Within DFT-PBEsol, CsCl-type RuAl (-0.8% uniaxial strain parallel to [110]) is found to have a density of states N(E) averaged over approximately EF ± 0.2 eV of 0.767 states/eV per atom, an average vF of 5.715 10⁵ m/s, a directionally averaged bare plasma frequency of 7.939 eV, a direction-averaged ρλ of 5.458 10⁻¹⁶ Ω m², a strain energy per atom of 0.821 meV per atom and an applied uniaxial stress (σ > 0 for tension) of -2.526 GPa.
Ca1 Tl3 [Pm-3m, #221] was studied in DFT (LDA), where its density of states N(E) averaged over approximately EF ± 0.2 eV equals 0.515 states/eV per atom and its average vF equals 9.240 10⁵ m/s.
bcc Ba (-2.4% uniaxial strain parallel to [111]) was studied in optB86b-vdW, where its density of states N(E) averaged over approximately EF ± 0.2 eV equals 1.226 states/eV per atom, its average vF equals 4.046 10⁵ m/s, its strain energy per atom equals 2.884 meV per atom and its applied uniaxial stress (σ > 0 for tension) equals -0.615 GPa.
Within DFT (r2SCAN), fcc Cu is found to have a density of states N(E) averaged over approximately EF ± 0.2 eV of 0.286 states/eV per atom, an average vF of 11.41 10⁵ m/s, a Hill shear modulus of 57.54 GPa, an isotropic Young's modulus in the Voigt–Reuss–Hill (VRH) scheme of 154.4 GPa, an elastic stiffness c11 of 200.8 GPa and an elastic stiffness c12 of 143.5 GPa. When it is measured, the shear modulus is 44 GPa (fcc), the Young's modulus is 129.8 GPa (298 K, OFHC grade), the C11 is 168.4 GPa (fcc) and the C12 is 122.1 GPa (fcc).
Within DFT (LDA), B2 ScRu [Pm-3m, #221] is found to have a density of states N(E) averaged over approximately EF ± 0.2 eV of 0.864 states/eV per atom, an average vF of 5.492 10⁵ m/s, a Hill shear modulus of 61.47 GPa, an isotropic Young's modulus in the Voigt–Reuss–Hill (VRH) scheme of 164.7 GPa, an elastic stiffness c11 of 283.1 GPa and an elastic stiffness c12 of 115.9 GPa. Measurements on it find a Young's modulus of 155 GPa (B2).
Ca2 N1 [R-3m, #166] ((0001) in-plane biaxial strain of +1.5%) was studied in PBE+D3(BJ), where its density of states N(E) averaged over approximately EF ± 0.2 eV equals 0.311 states/eV per atom and its average vF equals 4.479 10⁵ m/s.
Within DFT-PBEsol, Ti2VCN2 [P3m1] is found to have a density of states N(E) averaged over approximately EF ± 0.2 eV of 0.440 states/eV per atom, a Hill shear modulus of 207.9 GPa, an isotropic Young's modulus in the Voigt–Reuss–Hill (VRH) scheme of 507.8 GPa, an elastic stiffness c11 of 570.3 GPa, an elastic stiffness c12 of 151.5 GPa and an elastic stiffness c13 of 186.7 GPa.
Within PBE+D3, In2BP2As [I-4m2] (remark: doubtful) is found to have a density of states N(E) averaged over approximately EF ± 0.2 eV of 0.067 states/eV per atom.
Al1 Ru2 Ta3 [P4/mmm, #123] was studied in DFT (r2SCAN), where its density of states N(E) averaged over approximately EF ± 0.2 eV equals 0.587 states/eV per atom, its Hill shear modulus equals 91.24 GPa, its isotropic Young's modulus in the Voigt–Reuss–Hill (VRH) scheme equals 237.9 GPa, its elastic stiffness c11 equals 420.8 GPa, its elastic stiffness c12 equals 105.1 GPa and its elastic stiffness c13 equals 130.2 GPa.
Within RPBE, fcc Ir is found to have a density of states N(E) averaged over approximately EF ± 0.2 eV of 0.983 states/eV per atom, an average vF of 7.471 10⁵ m/s, a directionally averaged bare plasma frequency of 10.29 eV and a direction-averaged ρλ of 3.778 10⁻¹⁶ Ω m². When Ir (Fm-3m) is measured, the product of resistivity and mean free path is 3.8 10⁻¹⁶ Ω m² (film, 295 K, by Fuchs' model, Fuchs-Sondheimer fit of resistivity against thickness).
Within DFT-PBEsol, Cu1 Ni1 [P4/mmm, #123] (using the IrCu cell parameters) is found to have a density of states N(E) averaged over approximately EF ± 0.2 eV of 1.431 states/eV per atom, an average vF of 2.407 10⁵ m/s, a spin polarization around the Fermi energy of -60.21 %, a largest on-site spin moment of 0.351 Bohr magnetons, a directionally averaged bare plasma frequency of 5.250 eV and an in-plane Drude plasma frequency of 5.363 eV.
Within DFT-PBE, epsilon-TiH2 is found to have a density of states N(E) averaged over approximately EF ± 0.2 eV of 0.375 states/eV per atom and an average vF of 2.527 10⁵ m/s.
Within DFT-PBEsol, fcc K is found to have a density of states N(E) averaged over approximately EF ± 0.2 eV of 0.758 states/eV per atom, an average vF of 8.115 10⁵ m/s, a directionally averaged bare plasma frequency of 4.224 eV, a direction-averaged ρλ of 21.83 10⁻¹⁶ Ω m² and an energy relative to bcc of -3.11 meV per atom. Experiment gives K (bcc, Im-3m) a plasma energy of 3.72 eV (optical).
Al2 Li1 Rh1 [Fm-3m, #225] (using the LiRhGa2 cell parameters) was studied in DFT-PBEsol, where its density of states N(E) averaged over approximately EF ± 0.2 eV equals 0.367 states/eV per atom and its average vF equals 8.113 10⁵ m/s.
Within DFT (r2SCAN), A15 V3Si [Pm-3n, #223] (using the V3Co cell parameters) is found to have a density of states N(E) averaged over approximately EF ± 0.2 eV of 1.393 states/eV per atom.
Ta [Im-3m, #229] was studied in DFT-PBEsol, where its density of states N(E) averaged over approximately EF ± 0.2 eV equals 1.305 states/eV per atom, its average vF equals 6.128 10⁵ m/s, its Hill shear modulus equals 70.37 GPa, its isotropic Young's modulus in the Voigt–Reuss–Hill (VRH) scheme equals 189.8 GPa, its elastic stiffness c11 equals 291.1 GPa and its elastic stiffness c12 equals 168.5 GPa. Experimentally, Ta (Im-3m) has a shear modulus of 68.6 GPa (bcc), a Young's modulus of 186 GPa (body-centered cubic, 298 K), a C11 of 266.8 GPa (bcc, single crystal, 300 K, adiabatic) and a C12 of 154.46 GPa (cubic, single crystal, 298 K).